Computed values

Formula, Symmetry, System, Method, Theoretical E_g^dir [eV], measured
LiOH, P4/nmm, "ε = -2.4% along [110], all other strain components zero", r2SCAN+D3(BJ), 5.093, -
ordered PbSe0.5Te0.5, P4mm, -, r2SCAN, 0.669, "PbSe0.5Te0.5 (alloy, Fm-3m): band gap 0.3 eV (300 K, optical gap)"
LuYLa2O6, Pm, under uniaxial strain of +3% in the [100] direction, PBE, 4.181, -
BiSr3NaO6, R-3c, -, PBE, 1.957, -
LaAgO2, P63/mmc, -, HSE06@PBE, 4.375, -
trigonal Se, -, (0001)-plane biaxial strain: +1.6%, PBE+D3(BJ), 0.667, unstrained Se (P3221): smallest direct gap 1.95 eV (at an unstated temperature)
K2SbNbO6, Pmm2, (100)-plane biaxial strain: -1%, PBE0@PBE, 3.969, -
ordered In0.5Ga0.5P0.75As0.25, R3m, -, HSE06, 1.034, -
MgGeO2, Cm, -, HSE06@PBE, 2.799, -
InGaO3, Cm, +3% biaxial strain in the (100) plane, AM05, 0.811, "unstrained InGaO3 (β-Ga2O3 type, C2/m): band gap 3.3 eV (approximate)"
V2O5, P-1, -, HSE06, 3.294, "V2O5 (Pmmn): smallest direct gap 2.3 eV (powder, diffuse reflectance)"
Al4InScN6, Cm, (010)-plane biaxial strain: +0.75%, PBEsol, 2.892, -